Q: What does PET-MAD-S 1.6 (machine-learned potential) give for InGa₆ScN₈ (P4̄2m)?
A: The elastic tensor component C44 is 123.9 GPa.

Experimentally, CuBr (F-43m) has a longitudinal speed of sound of 3.33 km/s (single crystal, low temperature, resonant Brillouin scattering) and a Debye temperature of 207 K (300 K).
Task: estimate the SevenNet-l3i5 (machine-learned potential) result for beta-CuBr.
Answer: elastic tensor component C44 8.58 GPa, Poisson's ratio νH in the Hill approximation 0.401, longitudinal wave speed cL in a polycrystal 3.384 km/s, vt (polycrystal) 1.374 km/s and Debye temperature (elastic) 162.6 K

Q: What does SevenNet-0 (machine-learned potential) give for CoRh (P-6m2)?
A: The elastic tensor component C44 is 50.52 GPa, the Poisson's ratio νH in the Hill approximation is 0.317, the longitudinal wave speed cL in a polycrystal is 4.487 km/s, the vt (polycrystal) is 2.322 km/s and the Debye temperature (elastic) is 332.6 K.

Task: estimate the GGA-PBEsol result for K₂HgZnAs₂ (P6̄m2).
Answer: elastic tensor component C44 12.90 GPa

Q: What does r²SCAN+D3(BJ) give for Hg₂Cd₄Se₃Te₃ (P3m1) (remark: doubtful)?
A: The elastic tensor component C44 is 11.19 GPa, the Poisson's ratio νH in the Hill approximation is 0.383, the longitudinal wave speed cL in a polycrystal is 3.116 km/s, the vt (polycrystal) is 1.359 km/s and the Debye temperature (elastic) is 144.6 K.

Q: What does SevenNet-l3i5 (machine-learned potential) give for TlCu₃O₂ (R3̄m)?
A: The elastic tensor component C44 is 4.95 GPa, the Poisson's ratio νH in the Hill approximation is 0.429, the longitudinal wave speed cL in a polycrystal is 2.966 km/s, the vt (polycrystal) is 1.045 km/s and the Debye temperature (elastic) is 138.9 K.

In experiments on V2O3 (phase not stated), the Debye temperature is 610 K (150 to 273 K, calorimetric). In experiments on V2O3 (α-Al2O3 type (trigonal), R-3c), the Poisson's ratio is 0.294 (single crystal, 298 K, Hill average, ultrasonic pulse), the longitudinal speed of sound is 7.517 km/s (single crystal, 273 K, Hill average, ultrasonic pulse) and the transverse speed of sound is 4.058 km/s (single crystal, 273 K, Hill average, ultrasonic pulse).
Q: What does PET-OMAD-S (machine-learned potential) give for V₂O₃ (R3̄m)?
A: The elastic tensor component C44 is 16.70 GPa, the Poisson's ratio νH in the Hill approximation is 0.368, the longitudinal wave speed cL in a polycrystal is 6.354 km/s, the vt (polycrystal) is 2.899 km/s and the Debye temperature (elastic) is 371.0 K.

Q: What does GFN1-xTB (tight binding) give for InGa4As5 (I-4)?
A: The elastic tensor component C44 is 34.00 GPa, the Poisson's ratio νH in the Hill approximation is 0.304, the estimated Vickers hardness (empirical correlation) is 4.071 GPa, the longitudinal wave speed cL in a polycrystal is 4.263 km/s, the vt (polycrystal) is 2.261 km/s and the Debye temperature (elastic) is 260.1 K.

Q: What does GGA-PBEsol give for Ga₂PSb (P4̄m2) (in the In₂PSb lattice) (remark: doubtful)?
A: The elastic tensor component C44 is 29.20 GPa, the Poisson's ratio νH in the Hill approximation is -0.048, the longitudinal wave speed cL in a polycrystal is 3.503 km/s, the vt (polycrystal) is 2.533 km/s and the Debye temperature (elastic) is 263.1 K.

Q: What does PET-MAD-S 1.6 (machine-learned potential) give for GaAl₂P₃ (P3m1)?
A: The elastic tensor component C44 is 42.11 GPa.

Task: estimate the GGA-PBE result for LiInTe₂ (R3m) (remark: doubtful).
Answer: elastic tensor component C44 9.95 GPa, Poisson's ratio νH in the Hill approximation 0.319, longitudinal wave speed cL in a polycrystal 2.946 km/s, vt (polycrystal) 1.518 km/s and Debye temperature (elastic) 155.9 K

Q: What does PET-MAD-S 1.6 (machine-learned potential) give for TaNbN₂ (P6̄m2)?
A: The elastic tensor component C44 is 212.3 GPa.

Task: estimate the PET-MAD-S 1.6 (machine-learned potential) result for In₂AlN₃ (I4̄m2).
Answer: elastic tensor component C44 108.5 GPa, Poisson's ratio νH in the Hill approximation 0.292, estimated Vickers hardness (empirical correlation) 11.62 GPa, longitudinal wave speed cL in a polycrystal 6.584 km/s, vt (polycrystal) 3.566 km/s and Debye temperature (elastic) 495.6 K

As measured, TiNbCN (alloy, Fm-3m) has a Poisson's ratio of 0.22 (sound velocity).
Task: estimate the PET-OMAD-S (machine-learned potential) result for TiNbCN (P4/mmm).
Answer: elastic tensor component C44 119.0 GPa, Poisson's ratio νH in the Hill approximation 0.262, longitudinal wave speed cL in a polycrystal 8.445 km/s, vt (polycrystal) 4.795 km/s and Debye temperature (elastic) 731.0 K

Q: What does rigid-ion Morse (force field) give for Ba₂CaTi₃O₉ (P4/mmm)?
A: The elastic tensor component C44 is 121.8 GPa.

Q: What does SevenNet-0 (machine-learned potential) give for BaZrO₂F₂ (R3m)?
A: The elastic tensor component C44 is 54.84 GPa.